{"formula": "Sr3Sc2O5Te", "sg": "#123", "xc": "r2SCAN", "mass density [g cm⁻³]": 4.88, "energy relative to competing phases [meV atom⁻¹]": 14, "atomisation energy per atom [eV atom⁻¹]": 5.94}
{"formula": "La2UO6", "sg": "C2/m", "xc": "r2SCAN", "enthalpy of formation [eV atom⁻¹]": -3.68}
{"formula": "NiSb2O6", "sg": "#136", "xc": "r2SCAN+U", "V/N [Å3/atom]": 11.2}
{"formula": "lanthanum vanadium oxide LaVO4", "sg": "#88", "experimental value": "LaVO4 (P21/c): volume = 13.91 Å³/atom (diffraction)", "xc": "r2SCAN", "V/N [Å3/atom]": 13.5}
{"formula": "Mg-Pt-Au compound Mg7Pt23Au4", "sg": "#65", "case": "(010)-oriented surface", "xc": "r2SCAN", "work function Φ [eV]": 5.47}
{"formula": "KS9", "sg": "C2/c", "xc": "HSE06", "theoretical E_gap [eV]": 2.75}
{"formula": "MnP-type WP", "experimental value": "density = 12.3 g/cm³ (MnP-type)", "xc": "HSE06", "mass density [g cm⁻³]": 12.45}
{"formula": "La-Ir compound La10Ir23", "sg": "#164", "xc": "r2SCAN", "V/N [Å3/atom]": 18.9}
{"formula": "IrTaO4", "sg": "I41md", "xc": "HSE06", "enthalpy of formation [eV atom⁻¹]": -1.97}
{"formula": "tetragonal Ni3P (001)", "case": "treated as non-magnetic", "xc": "r2SCAN", "work function Φ [eV]": 5.03}
{"formula": "scandium chromium telluride ScCr5Te9", "sg": "#182", "xc": "r2SCAN+rVV10", "magnetic moment per atom [μ_B/atom]": 1.00}
{"formula": "scandium hafnium indium nitride ScHf2In2N2", "sg": "#166", "xc": "r2SCAN", "enthalpy of formation [eV atom⁻¹]": -1.23}
{"formula": "B20 CoSi (110)", "case": "treated as non-magnetic", "experimental value": "CoSi (P213): work function = 4.87 eV (polycrystal)", "xc": "r2SCAN", "work function Φ [eV]": 5.06}
{"formula": "Fe-Co-Ru compound Fe2CoRu", "sg": "#225", "xc": "r2SCAN", "enthalpy of formation [eV atom⁻¹]": -0.07}
{"formula": "Nb-Pt-Cd compound Nb6PtCd", "sg": "#200", "xc": "r2SCAN", "theoretical E_gap [eV]": 0.00}
{"formula": "Hf2ON2H2", "sg": "#166", "xc": "r2SCAN+D4", "magnetic moment per atom [μ_B/atom]": 0.00}
{"formula": "Nb3GaSi5", "sg": "C2", "case": "(13-1) surface", "xc": "r2SCAN", "specific surface energy [J m-2]": 2.02}
{"formula": "GaAl4Se8", "sg": "F-43m", "xc": "r2SCAN+rVV10", "elastic shear modulus [GPa]": 16, "modulus of elasticity [GPa]": 43}
{"formula": "8H-ZnS", "sg": "P63mc", "case": "(11-20) surface", "experimental value": "ZnS (phase not stated): ionisation energy = 7.5 eV", "xc": "r2SCAN", "ionization potential [eV]": 6.36}
{"formula": "zinc beryllium tin telluride Zn24Be7SnTe32", "sg": "#215", "xc": "HSEsol", "theoretical SOC-corrected band gap [eV]": 1.58, "mass density [g cm⁻³]": 5.62, "energy relative to competing phases [meV atom⁻¹]": 35}
{"formula": "Ta2MoTe2S4", "sg": "#166", "xc": "r2SCAN+rVV10", "bulk elastic modulus [GPa]": 49}
{"formula": "Li13AlSi2Te4", "sg": "#115", "xc": "HSE06", "theoretical lowest direct bandgap [eV]": 0.97, "theoretical SOC-corrected band gap [eV]": 0.86}
{"formula": "K3Sc4Te8", "sg": "R-3m", "case": "(0001) surface, another cut", "xc": "r2SCAN+rVV10", "specific surface energy [J m-2]": 0.73}
{"formula": "Sc6Cu23", "sg": "Fm-3m", "xc": "r2SCAN", "mass density [g cm⁻³]": 7.18, "energy relative to competing phases [meV atom⁻¹]": 27, "atomisation energy per atom [eV atom⁻¹]": 4.10, "Fermi-level density of states [per eV per atom]": 0.60}
{"formula": "strontium zirconium nitride SrZr4N6", "sg": "#10", "xc": "r2SCAN", "bulk elastic modulus [GPa]": 148}
{"formula": "Ag2MgSiSe4", "sg": "#82", "case": "selenium monovacancy", "xc": "the study of a defect in DD-RSH-CAM (with r2SCAN+rVV10's lattice and size correction)", "DD-RSH-CAM donor ionization energy [eV]": 1.94, "defect acceptor level above the VBM (DD-RSH-CAM) [eV]": 2.51, "DD-RSH-CAM energy separation between the deepest anion vacancy level and the nearer band edge [eV]": 0.92}
{"formula": "BaSb2O6", "sg": "#162", "xc": "r2SCAN", "stabilisation energy of the self-trapped hole relative to the delocalised hole [eV]": 0.97, "self-trapped hole (STH) level above E_v [eV]": 2.67}
{"formula": "ordered CdSe0.75S0.25", "sg": "#215", "xc": "r2SCAN", "elastic shear modulus [GPa]": 16, "modulus of elasticity [GPa]": 43}
{"formula": "Cs2Mo3O10", "sg": "C2/c", "xc": "r2SCAN", "theoretical E_gap [eV]": 3.83}
{"formula": "magnesium vanadium oxide Mg5VO6", "sg": "#12", "xc": "r2SCAN+U", "max. atomic moment [μB]": 2.24, "magnetic polarization J [T]": 0.00, "E(lowest non-FM order) − E(FM) [meV per magnetic atom]": -4}
{"formula": "W2As3S4 (11-23)", "sg": "#149", "xc": "r2SCAN+rVV10", "specific surface energy [J m-2]": 1.11}
{"formula": "tantalum gold carbide Ta4Au4C3", "sg": "#166", "case": "(0001)-oriented surface", "xc": "r2SCAN", "work function Φ [eV]": 4.84}